Simulation summary

When Ga_Ti in Ti3Se4 (space group P63/m) (5.56% Ga) is calculated with GFN1-xTB (tight binding) (remark: doubtful: it relaxed to a cell whose proportions differ from the given one's by over 8%), the electronic DOS in a window of about ±0.4 eV centered on the Fermi energy is 2.673 states/eV per atom.

We ran DFT (r2SCAN) on SrAuP (space group I-4m2) and found that its lattice parameter a is 4.320 angstrom and its c-axis length is 14.98 angstrom.

We ran SevenNet-l3i5 (machine-learned potential) on I_Te in Nb5Te4 (space group I4/m) (1 in 12) (remark: doubtful: it relaxed to a cell whose proportions differ from the given one's by over 8%) and found that its substitutional energy is 0.88 eV.

We ran SevenNet-l3i5 (machine-learned potential) on Mg2AgGaSe4 (space group I-42m) and found that its mean atomic volume is 26.5 Å3/atom.

When MgYPd2 (space group P4/mmm) is calculated with DFT-PBEsol, the electronic DOS in a window of about ±0.4 eV centered on the Fermi energy is 0.418 states/eV per atom.

When the (100) surface of SrAgZn2In (space group Imm2) (4.3 Å film) is calculated with DFT (r2SCAN), the mean nearest-neighbour distance is 2.741 angstrom, the film thickness (nucleus to nucleus) is 3.140 angstrom and the minimum distance between any two atoms is 2.584 angstrom.

When PdAgSn2 (space group P-3m1) is calculated with MACE-MPA-0 (machine-learned potential), the bulk elastic modulus is 63 GPa.

We ran rVV10 on Pt_i (q = 0) in Pt3S2Se2Te2 (space group C2/m) (27-atom cell, from the pure elements) and found that its energy of formation is 1.22 eV.

When N substituting for C in MgZr3C2 (space group P63/mmc) (1 in 12) is calculated with hybrid DFT (HSE06), the substitutional energy is -1.79 eV.

We ran DFT (r2SCAN) on Ag_Au (q = 0) in Pd6AuAg (space group P4/mmm) (32-atom cell) and found that its avg. 1NN radial relaxation around the defect (+ outward, − inward) is -0.002 angstrom and its maximum host-atom displacement Δr_max is 0.003 angstrom.

When BeSe8 (space group P1) (close pair) is calculated with DFT-PBEsol (remark: doubtful: it includes the strain energy of another functional's geometry), the binding energy E_b of the defect pair (negative for attraction) is -0.789 eV.

We ran DFT-PBEsol on the (110) surface of MgTaRh2 (space group P4/mmm) (6.4 Å film) and found that its electronic DOS in a window of about ±0.2 eV centered on the Fermi energy is 0.822 states/eV per atom.

When the (001) surface of Au2CuSn4 (space group C2/m) (11.7 Å film) is calculated with rev-vdW-DF2, the calculated band-gap energy is 0.00 eV.

When HfO2 (space group Pbcn) is calculated with DFT-PBEsol, the mean atomic volume is 12.0 Å3/atom. As measured, HfO2 (P21/c) has a volume of 11.53 Å³/atom (diffraction).

When Pt_Ru in RuAl5 (space group I4/mcm) (1 in 8) is calculated with r2SCAN+D3(BJ)-ATM, the electronic DOS in a window of about ±0.4 eV centered on the Fermi energy is 0.381 states/eV per atom.

We ran HSE06+D3 on a 2D sheet of Mg2Ga2S5 (space group P-3m1) (2 layers) and found that its valence band maximum below the vacuum level is 6.10 eV.

When a neutral C interstitial in Ca2PtNi3 (space group R-3m) (24-atom cell) is calculated with DFT (r2SCAN), the maximum host-atom displacement Δr_max is 0.289 angstrom.

When the (110) surface of Fr2NiCl6 (space group Fm-3m) (7.3 Å film) is calculated with hybrid DFT (HSE06), the surface energy σ is 0.10 J/m².

When Zr substituting for Hg in beta-HgS (space group F-43m) (12.5% Zr) is calculated with DFT-PBEsol (remark: doubtful), the cell spin magnetic moment is 0.186 Bohr magnetons and the highest spin magnetic moment among all atomic sites is 0.065 Bohr magnetons.

We ran hybrid DFT (HSE06) on Ni4AuGa3 (space group P4/mmm) and found that its electronic DOS in a window of about ±0.4 eV centered on the Fermi energy is 0.358 states/eV per atom.

We ran PET-OMAD-S (machine-learned potential) on RbSb (space group P212121) and found that its formation energy per atom is -0.42 eV atom⁻¹. When it is measured, the formation enthalpy is -100 kJ/mol, or -0.5182 eV/atom (298.15 K, National Bureau of Standards selected value).

We ran DFT-PBEsol on the (010) surface of Au2Ag6Sb (space group Immm) (8.7 Å film) and found that its surface energy σ is 1.00 J/m².

We ran TM on the (100) surface of Mg2CdZn2Te5 (space group I-4m2) (8.9 Å film) and found that its valence band maximum below the vacuum level is 5.45 eV.

When Ag_Rh (11-fold site) in ScRh6P4 (space group P-6) (1 in 18) is calculated with r2SCAN+SOC (remark: doubtful: it includes the strain energy of another functional's geometry), the substitutional energy is 1.91 eV.